Stillinger-Weber (force field) run on ZnHg3S4 (Amm2) finished: average volume per atom = 25.9 Å3/atom
r²SCAN+D3(BJ) run on HgI2-type ZnCl2 finished: average volume per atom = 23.8 Å3/atom [measured: ZnCl2 (P21/c): volume = 25.33 Å³/atom (diffraction)]
MACE-MPA-0 (machine-learned potential) run on Ca4Cu (Pm-3m) finished: average volume per atom = 37.1 Å3/atom
GGA-PBEsol run on Ba4SSe3 (Cmmm, #65), -2.4% (100) biaxial strain finished: average volume per atom = 33.2 Å3/atom
MS-B86bl run on BaPd2 (P6/mmm, #191) finished: average volume per atom = 26.2 Å3/atom
SG4 run on rock-salt PbTe, uniaxial [111] strain of +1.2% finished: average volume per atom = 33.2 Å3/atom [measured: unstrained PbTe (Fm-3m): volume = 33.36 Å³/atom (120 K, diffraction)]
GGA-PBEsol run on 2H-SiGe, -2.4% (0001) biaxial strain finished: average volume per atom = 20.4 Å3/atom
SCAN+rVV10 run on 2H delafossite YCuO2, under an applied pressure of 10 GPa finished: average volume per atom = 14.2 Å3/atom
TM run on zinc-blende GaN (F-43m, #216) finished: average volume per atom = 11.4 Å3/atom [measured: GaN (P63mc): volume = 11.52 Å³/atom (diffraction)]
vdW-DF-cx run on MgZn3Se2Te2 (P3m1, #156), -3.6% (0001) biaxial strain finished: average volume per atom = 26.1 Å3/atom
HSE run on PtNiGeSi (Pmn2_1, #31) finished: average volume per atom = 14.2 Å3/atom
GGA-PBEsol run on WCo3Al2 (P4/mmm, #123) finished: average volume per atom = 11.7 Å3/atom